When tetragonal ordered Al0.5Ga0.5P [P-4m2] is calculated with PET-OMat-S (machine-learned potential), the ΔHf is -0.52 eV per atom.
We ran DFT (PBEsol) on L12 SnPt3 and found that its DOS near EF (about ±0.2 eV) is 0.295 states/eV per atom, its average Fermi velocity is 3.117 10⁵ m/s, its shear modulus (VRH average) is 69.27 GPa, its Young's modulus (Voigt–Reuss–Hill average) is 188.9 GPa, its C11 is 306.9 GPa and its C12 is 193.3 GPa.
When tetragonal gallium yttrium nitride (GaYN2) [P-4m2] is calculated with HSE06@PBE, the calculated bandgap is 1.58 eV.
We ran DFT (PBE) on BN [F-43m] (at 10 GPa) and found that its calculated direct gap Eg,dir is 8.973 eV. As measured, BN (hexagonal (layered), P63/mmc) has a smallest direct gap of 6.42 eV (film, 300 K, photocurrent excitation spectroscopy).
When CsCl-type RuHf is calculated with optB88-vdW, the DOS near EF (about ±0.2 eV) is 0.230 states/eV per atom and the average Fermi velocity is 6.030 10⁵ m/s.
When CrB-type nickel monoboride (-3.6% (100) biaxial strain) is calculated with AM05, the V/N is 7.6 Å^3/atom. When unstrained NiB (Cmcm) is measured, the volume is 8.02 Å³/atom (diffraction).
We ran DFT (PBEsol) on tetragonal intermetallic LaSnPb2 [P4/mmm] and found that its ΔHf is -0.54 eV per atom.
When famatinite Cu3SbS4 [I-42m] (at p = 8 GPa) is calculated with PET-MAD-S 1.6 (machine-learned potential), the V/N is 17.8 Å^3/atom. In experiments on Cu3SbS4 (I-42m) at ambient pressure, the volume is 19.55 Å³/atom (diffraction).
We ran DFT (PBEsol) on cubic barium hexaboride (BaB6) [Pm-3m] (in the unit cell of CaB6) and found that its avg. NN distance rNN is 1.869 Å and its average of the 24 shortest interatomic distances from the Ba site is 3.036 Å.
When tetragonal ordered Ta0.5Nb0.5C [P4/mmm] is calculated with DFT (PBEsol), the K0 is 334 GPa.
When monoclinic ordered Ta0.5Nb0.5Mo [P2/m] is calculated with r2SCAN meta-GGA, the lowest zone-center optical phonon frequency (negative if imaginary) is 143.9 1/cm.
When Cs3Bi [Fm-3m] is calculated with DFT (PBEsol), the V/N is 48.5 Å^3/atom.